DFT results

GFN1-xTB (tight binding) predicts that wurtzite GaAs (P63mc) has a volume of 24.1 Å³ per atom. In the lab, GaAs (F-43m) shows a volume of 22.59 Å³/atom (diffraction).

PET-OMat-S (machine-learned potential) predicts that Hf2TiN3 (Immm) (+0.8% biaxial strain parallel to (001)) has a volume of 11.2 Å³ per atom.